{"formula": "AcBO3", "sg": "No. 11", "xc": "DFT-r2SCAN", "incompressibility [GPa]": 101}
{"formula": "BeMoO4", "sg": "Pm-3n", "xc": "G0W0 with the Bethe-Salpeter equation (from r2SCAN)", "calculated optical gap E_opt from G_0W_0 plus the Bethe-Salpeter equation [eV]": 4.40, "lowest direct excitonic transition energy from G₀W₀ and the Bethe–Salpeter equation [eV]": 4.40, "calculated exciton binding energy included in the optical gap [eV]": 2.83}
{"formula": "Ni(NO3)2", "sg": "R-3", "xc": "r2SCAN+U+rVV10", "shear modulus [GPa]": 8, "elastic modulus (E) [GPa]": 22}
{"formula": "Mn2CaO4", "sg": "No. 62", "xc": "r2SCAN+U", "shear modulus [GPa]": 74, "elastic modulus (E) [GPa]": 188}
{"formula": "Sn8PdSrBa6O24", "sg": "No. 38", "xc": "r2SCANh", "formation energy from the elements [eV atom⁻¹]": -2.28}
{"formula": "PtMg7Ca24O32", "sg": "No. 12", "xc": "PBE0", "calculated bandgap energy [eV]": 3.92}
{"formula": "SrSi4O9", "sg": "No. 150", "xc": "DFT-HSE06", "calculated minimum vertical gap between the valence and conduction bands [eV]": 6.62}
{"formula": "CuGa3P2Se2", "sg": "P-4m2", "xc": "DD-r2SCANH with spin-orbit coupling", "offset of the lowest direct gap above the band gap computed with DD-r²SCANH [eV]": 0.00}
{"formula": "BeZn3O4", "sg": "No. 8", "xc": "DFT-HSE06", "calculated minimum vertical gap between the valence and conduction bands [eV]": 3.23, "crystal density [g/cm3]": 5.30}
{"formula": "V2BeO6", "sg": "No. 5", "xc": "DFT-r2SCAN", "self-trapping energy EST for electrons [eV]": 0.22, "electron polaron level depth (E_CBM − ε_pol) [eV]": 0.81, "EST (electron localised on a metal or metalloid) [eV]": 0.22}
{"formula": "VPdKO4(001)", "sg": "No. 12", "xc": "r2SCAN+rVV10", "VBM depth below vacuum [eV]": 4.00}
{"formula": "Pt2Ti", "sg": "No. 71", "xc": "DFT-r2SCAN", "crystal density [g/cm3]": 15.90, "cohesive energy (E_coh) [eV atom⁻¹]": 6.29, "density of states at the Fermi energy [per eV per atom]": 0.568}
{"formula": "CrScO3(11-20)", "sg": "No. 161", "xc": "DFT-r2SCAN", "specific surface energy [J m-2]": 1.82}
{"formula": "TiAlO3", "sg": "No. 2", "xc": "DFT-r2SCAN", "shear modulus [GPa]": 124, "elastic modulus (E) [GPa]": 317}
{"formula": "Ti3CuBiSr3O12", "sg": "No. 161", "xc": "DFT-r2SCAN", "largest atom-resolved magnetic moment [μB]": 1.01, "magnetization [T]": 0.00, "min(E_non-FM) − EFM [meV per magnetic atom]": -29}
{"formula": "Mn2AsTe", "sg": "No. 122", "xc": "DFT-r2SCAN", "volume [Å^3/atom]": 27.5}
{"formula": "CuTe2", "sg": "No. 166", "xc": "r2SCAN+D4", "volume [Å^3/atom]": 25.4}
{"formula": "inverse spinel Al2NiO4", "sg": "No. 74", "xc": "r2SCAN+U", "incompressibility [GPa]": 226}
{"formula": "Hf6Sc12KC8N7Cl6", "sg": "No. 157", "xc": "DFT-r2SCAN", "formation energy from the elements [eV atom⁻¹]": -1.72}
{"formula": "Mg(OH)2", "sg": "Fd-3m", "xc": "DFT-r2SCAN", "shear modulus [GPa]": 25, "elastic modulus (E) [GPa]": 66, "experiment": "Mg(OH)2 (P-3m1): shear modulus 33.4 GPa (Brillouin elastic constants)"}
{"formula": "Ir2LaB2(111)", "sg": "No. 70", "xc": "DFT-r2SCAN", "work function Φ [eV]": 2.59}
{"formula": "9R-Si", "xc": "DFT-r2SCAN", "shear modulus [GPa]": 68, "elastic modulus (E) [GPa]": 165, "experiment": "Si (Fd-3m): Young's modulus 162 GPa; Si (diamond, Fd-3m): shear modulus 67 GPa (298 K, in the (111) plane)"}
{"formula": "hcp Ru", "sg": "No. 194", "xc": "DFT-r2SCAN", "shear modulus [GPa]": 210, "elastic modulus (E) [GPa]": 522, "experiment": "shear modulus 190.9 GPa (single crystal, 295 K), Young's modulus 432 GPa (hcp)"}
{"formula": "Mg2Ni12P7", "sg": "P-6", "xc": "DFT-r2SCAN", "formation energy from the elements [eV atom⁻¹]": -0.58}
{"formula": "Zn2SrAs2", "sg": "No. 164", "xc": "an optimally tuned hybrid (PBE-based)", "tuned fraction of short-range exact exchange [%]": 24.9, "Wannier spread Ω of the orbital used for tuning [Å²]": 3.91}
{"formula": "Zn4(O2)(SeO4)3", "sg": "I-4", "xc": "DFT-HSE06", "calculated bandgap energy [eV]": 3.98}
{"formula": "SiO2", "sg": "No. 12", "case": "Na_i defect", "xc": "r2SCAN, against HSE06's band edges", "EC − ED [eV]": 1.09, "deepest defect level measured from the nearest band edge [eV]": 1.09}
{"formula": "CrSi2N4", "sg": "No. 194", "xc": "r2SCAN+rVV10", "magnetic moment [μB per atom]": 0.00}
{"formula": "Ga2Ni2YCa(001)", "sg": "No. 99", "case": "no spin", "xc": "DFT-r2SCAN", "specific surface energy [J m-2]": 0.60}
{"formula": "AlBe2CuTe4", "sg": "No. 31", "xc": "r2SCAN+rVV10", "volume [Å^3/atom]": 24.8}
{"formula": "Bi3Sr5", "sg": "No. 193", "xc": "r2SCAN+rVV10", "incompressibility [GPa]": 31}
{"formula": "GaCuSi2O6(11-1)", "sg": "No. 15", "xc": "DFT-r2SCAN", "specific surface energy [J m-2]": 1.04}